First-principles data

compound & space group & system & functional & remark & result & experiment \\
\hline
HgS & - & (110)-oriented film, thickness ≈ 10 Å & GGA-PBEsol & - & lattice constant a 4.164 Å; lattice constant b 5.889 Å; mean distance to the nearest neighbour 2.499 Å; height between the outermost atoms 8.651 Å & - \\
cubic SnAgLi$_2$ & Fm-3m, cubic & - & GGA-PBE & - & lattice constant a 6.538 Å & a = 6.565 Å (diffraction) \\
hexagonal ZnPbTe$_2$ & P6$_3$mc, hexagonal & - & PBE+D3(BJ) & - & lattice constant a 4.332 Å; lattice constant c 16.72 Å; density 6.449 g/cm³; mean distance to the nearest neighbour 2.761 Å; mean spacing of the layers 8.362 Å & - \\
A15 PtNb$_3$ & Pm-3n, cubic & - & GGA-PBEsol & - & lattice constant a 5.127 Å & a = 5.155 Å \\
tetragonal CrNb$_4$N$_5$ & I4/mmm, tetragonal & - & GGA-PBEsol & not the ground state & lattice constant a 3.051 Å; lattice constant c 21.89 Å; density 8.048 g/cm³; mean distance to the nearest neighbour 2.121 Å; shortest distance between two atoms 2.010 Å & - \\
trigonal Sn$_3$TiS$_7$Se & P3m1, trigonal & In substitutional on Sn (site 3 of 3), substituted fraction x = 1/9 & PBE+D3(BJ) & - & lattice constant a 3.627 Å; lattice constant c 22.78 Å; mean distance from the doped site to its 6 nearest neighbours 2.608 Å; change in volume per atom -1.788 % & - \\
trigonal ordered PtS$_{0.5}$Se$_{0.75}$Te$_{0.75}$ & P3m1, trigonal & Cl substitutional on S (site 1 of 2), Cl doping level: 16.7% & r²SCAN+D3(BJ) & - & lattice constant a 3.818 Å; lattice constant c 20.82 Å; mean distance from the doped site to its 3 nearest neighbours 2.656 Å; change in volume per atom 0.922 % & - \\
hexagonal ordered In$_{0.5}$Ga$_{0.5}$Te & P6$_3$mc, hexagonal & - & r²SCAN+D3(BJ) & - & lattice constant a 4.184 Å; lattice constant c 17.50 Å; density 5.503 g/cm³; mean distance to the nearest neighbour 2.683 Å; mean spacing of the layers 8.753 Å & - \\